Calculations on La2BiSb3 (space group No. 39) ((001) in-plane biaxial strain of -1%) with PET-MAD-S 1.6 (machine-learned potential) yield an energy relative to the unstrained cell of 1.867 meV/atom and a mean in-plane stress, positive in tension of -0.973 GPa. With HSE06@PBE, we obtain for zinc-blende BeSe (space group F-43m) (+1% uniaxial strain along [110]) a calculated band gap of 3.38 eV. Experimentally, unstrained BeSe (F-43m) has a band gap of 4.0 eV. Calculations on ordered W0.6Mo0.4C (space group No. 8) with PBEsol yield a shortest distance from Mo to its first shell of neighbours of 2.188 Å and a longest distance from Mo to its first shell of neighbours of 2.194 Å. With PBE, we obtain for ordered NbAs0.5P1.5 (space group No. 8) (uniaxially strained by -1.5% along [001]) a longest distance from P to its first shell of neighbours of 2.988 Å and a mean transverse strain of 0.348 %. With PBEsol, we obtain for CsCl-type MnV a density of states within about 0.2 eV of the Fermi level of 0.360 states/eV per atom and a mean Fermi velocity of 5.078 10⁵ m/s. With RPBE, we obtain for ordered Hf0.2Zr0.4Ti0.4N (space group No. 166) (uniaxially strained by +2% along [0001]) a density of states within about 0.2 eV of the Fermi level of 0.359 states/eV per atom. With PBEsol, we obtain for LiRuPb2 (space group Fm-3m) a lowest optical phonon at the zone centre (negative if imaginary) of 99.62 cm⁻¹. With HSE06@PBE, we obtain for hexagonal La2O3 (space group No. 164) a calculated band gap of 5.79 eV. In the lab, it shows a band gap of 5.5 eV (optical edge). Calculations on Hg3B2Ge3C2 (space group No. 187) with PBE yield a lattice constant a of 3.589 Å, a lattice constant c of 16.00 Å, a density of 8.048 g/cm³ and a mean distance to the nearest neighbour of 2.251 Å. With r²SCAN, we obtain for Rb4Au7Sn2 (space group No. 166) (uniaxially strained by -0.75% along [0001]) a volume of 30.4 Å³/atom. In the lab, unstrained Rb4Au7Sn2 (R-3m) shows a volume of 29.88 Å³/atom (diffraction). Calculations on Pd3Cu (space group I4/mmm) with EAM (force field) yield an elastic constant C44 of 75.23 GPa, a Poisson's ratio (Hill average) of 0.374, a longitudinal speed of sound in a polycrystal of 4.662 km/s, a transverse speed of sound in a polycrystal of 2.094 km/s and an elastic Debye temperature of 291.0 K. With PBE, we obtain for TiCoIrAl (space group No. 99) (lattice parameters set to TiCoNiAl values) a mean distance to the nearest neighbour of 2.518 Å and a mean distance from the Ir site to its 14 nearest neighbours of 2.752 Å. With SevenNet-0+D3(BJ) (machine-learned potential), we obtain for ordered TiSi0.5Ge0.5O4 (space group No. 44) a bulk modulus of 238 GPa. With r²SCAN, we obtain for In4Al2P3Sb3 (space group No. 8) a calculated band gap of 0.54 eV. Calculations on KLaTi2O6 (space group Amm2) with LDA (remark: doubtful) yield a bulk modulus of 207 GPa. Calculations on ordered Cd0.5Hg0.5S0.5Se0.5 (space group No. 160) (-1.5% uniaxial deformation along [0001], cell otherwise fixed) with MACE-MPA-0 (machine-learned potential) yield an energy relative to the unstrained cell of 1.572 meV/atom and a uniaxial stress, positive in tension of -1.177 GPa. Calculations on Pd with PBE+rVV10L yield an elastic constant C44 of 69.92 GPa. Experiment gives it a C44 of 71.7 GPa (at room temperature, on a single crystal). Calculations on WSSe (space group No. 187) with HSE06@PBE yield a calculated band gap of 1.30 eV. Experimentally, WSSe (P3m1) has an optical gap of 1.84 eV (film, 1 layer, photoluminescence band centre). With PBE, we obtain for BaAl2TiO6 (space group P4/mmm) a formation energy of -2.53 eV/atom. With GFN1-xTB (tight binding), we obtain for CoNiSi4 (space group P4/mmm) (-2% uniaxial strain along [001]) a volume of 14.1 Å³/atom. With SevenNet-l3i5 (machine-learned potential), we obtain for Na6Te2O8FCl (space group No. 225) a volume of 17.8 Å³/atom. With PBE, we obtain for TiO2 (space group No. 227) (under 4.5 GPa) a static dielectric constant of 6.6. When TiO2 (phase not stated) at ambient pressure is measured, the static permittivity is 100 (typical value). Calculations on YScBN3 (space group No. 44) with MACE-MPA-0 (machine-learned potential) yield a lowest optical phonon at the zone centre (negative if imaginary) of -694.4 cm⁻¹. With PBEsol, we obtain for Zr2PdNi (space group No. 123) a lowest optical phonon at the zone centre (negative if imaginary) of 50.98 cm⁻¹. Calculations on Ta2O5 (space group No. 55) ((010) in-plane biaxial strain of -1.2%) with HSE06@PBE yield a calculated smallest direct gap of 4.935 eV. In the lab, unstrained Ta2O5 (Amm2) shows a band gap of 4.0 eV (powder, diffuse reflectance). With PBE, we obtain for Ag3Bi2AsS6 (space group P-3m1) a volume of 21.4 Å³/atom. With HSE06, we obtain for LiBF4 (space group Cmcm) a calculated smallest direct gap of 10.96 eV. Calculations on ordered W0.5Mo0.5S2 (space group No. 187) ((0001) plane strained biaxially by +4.5%, remaining dimensions unchanged) with LDA yield an energy relative to the unstrained cell of 60.35 meV/atom and a mean in-plane stress, positive in tension of 11.78 GPa. With PET-OMat-S+D3(BJ) (machine-learned potential), we obtain for ordered Ta0.5Nb0.5PO5 (space group No. 6) (remark: without LO-TO splitting) a highest zone-center phonon frequency of 1054 cm-1. Calculations on Co4N (space group Pm-3m) with PET-OMat-S (machine-learned potential) yield a bulk modulus of 213 GPa. Calculations on Li5PS4Cl2 (space group No. 38) (uniaxially strained by -1.5% along [010]) with HSE06 yield a calculated band gap of 3.90 eV. Calculations on Ba3TaTi2O9 (space group P4/mmm) with MACE-MPA-0 (machine-learned potential) (remark: without LO-TO splitting) yield a highest zone-center phonon frequency of 555 cm-1.